DFT results

[PET-OMat-S (machine-learned potential)] TiWO2 (space group P-6): volume per atom = 11.7 Å³/atom
[PBEsol] MnTe (space group P6_3/mmc) (remark: not the ground state; doubtful): magnetic moment = 1.85 μ_B/atom
[Stillinger-Weber (force field)] Hg2TeS (space group P-4m2): lowest zone-center optical phonon frequency (negative if imaginary) = 63.89 cm^-1
[PBE] BiSbS3, two-dimensional crystal: computed energy band gap = 0.81 eV
[PBEsol] MgAu2P (space group Cmcm): heat of formation = -0.23 eV/atom
[PBE] layered perovskite Sr2MoO4, +2.4% uniaxial deformation along [110], cell otherwise fixed: electronic density of states near the Fermi level (within about 0.2 eV) = 0.402 states/eV per atom
[PBEsol] BaCaTi2O6 (space group Amm2): heat of formation = -3.22 eV/atom
[PBEsol] ThOs2Si2 (space group I4/mmm), uniaxially strained by -1.5% along [001]: lowest zone-center optical phonon frequency (negative if imaginary) = 97.77 cm^-1
[PBE] WS2, two-dimensional crystal, biaxial strain ε∥ = +2%: average nearest-neighbor distance = 2.434 Å, thickness between the outermost atoms = 3.444 Å, shortest W nearest-neighbour distance = 2.410 Å, longest W bond length in the first coordination shell = 2.824 Å
[GLLB-SC] cubic perovskite CsCdF3 (space group Pm-3m), uniaxially strained by +2.4% along [001] (remark: doubtful): hole conductivity effective mass (directional harmonic mean) = 0.926 m0
[PBEsol] SnZnSSe, two-dimensional crystal, in-plane uniaxial ε = -2%, ⊥ shortest lattice translation (remark: doubtful): IP = 4.85 eV
[AM05] ZrN (space group P6_3/mmc), uniaxially strained by +0.75% along [11-20]: electronic density of states near the Fermi level (within about 0.2 eV) = 0.255 states/eV per atom
[HSE06@PBE] Cs2CO3 (space group P6_3/mcm): computed smallest valence-to-conduction band gap at the same k-point = 5.194 eV
[PBE] ScInN2 (space group R-3m), under biaxial strain of +3% in the (10-10) plane, other dimensions fixed: computed energy band gap = 1.28 eV
[r2SCAN] Ba3WS6 (space group Fm-3m): volume per atom = 29.0 Å³/atom
[r2SCAN] cubic GeS (space group Fm-3m): volume per atom = 19.6 Å³/atom [experiment: GeS (Pnma): volume 20.54 Å³/atom (diffraction)]
[PBEsol] TaTiC2 (space group P4/mmm): calculated density = 10.01 g cm⁻³, average nearest-neighbor distance = 2.180 Å, cell length a = 3.101 Å, unit-cell edge length c = 4.361 Å, Ti-site bond length averaged over the 6 nearest neighbours = 2.189 Å
[PBE] Bi2FeInO6 (space group R3): volume per atom = 14.0 Å³/atom
[r²SCAN0] Pb4S2SeTe (space group Cmmm), uniaxially strained by +2% along [010]: computed smallest valence-to-conduction band gap at the same k-point = 1.320 eV
[GFN1-xTB (tight binding)] SnGe9 (space group Imm2): volume per atom = 25.0 Å³/atom
[PET-MAD-S 1.6 (machine-learned potential)] YGa2InN4 (space group P2/m): Hill shear modulus = 82.50 GPa, Hill-averaged Young's modulus = 216.9 GPa, Poisson's ratio (Hill) = 0.315, polycrystalline longitudinal sound velocity = 6.489 km s⁻¹, transverse sound velocity vt of the polycrystalline aggregate = 3.373 km s⁻¹, Debye temperature ΘD from the average sound velocity = 498.9 K
[HSE06@PBE] BaPbZr2O6 (space group Pmm2), under biaxial strain of -3% in the (001) plane, other dimensions fixed: computed smallest valence-to-conduction band gap at the same k-point = 5.166 eV
[EAM (force field)] NiAg (space group P-6m2): volume per atom = 14.5 Å³/atom
[LDA] Zr2Pt3S2Se8 (space group P-3m1) (remark: doubtful: it includes the strain energy of another functional's geometry): heat of formation = -0.85 eV/atom
[PBE+U] SrAgVF6 (space group P-31c): largest single-site spin moment (m_max) = 1.890 Bohr magnetons
[PBE] CuMnO2 (space group C2/m) (remark: not the ground state): magnetic moment = 1.00 μ_B/atom
[PET-OMat-S+D3(BJ) (machine-learned potential)] SiSe2 (space group P4_2/mnm): energy difference ΔE with respect to the P6222 phase = -2.72 meV/atom
[PET-OMAD-S (machine-learned potential)] In2GaSe3 (space group P-3m1): heat of formation = -0.42 eV/atom
[SevenNet-l3i5 (machine-learned potential)] CeLaTa2Se2 (space group P4mm): heat of formation = -0.64 eV/atom
[PBEsol] ZrTa2NbN4 (space group Cmmm), P = 3 GPa: electronic density of states near the Fermi level (within about 0.2 eV) = 0.384 states/eV per atom
[PET-MAD-S 1.6 (machine-learned potential)] PtAu (space group Pm-3m): volume per atom = 16.6 Å³/atom
[PBE] FeCo3Si4 (space group R3): computed energy band gap = 0.00 eV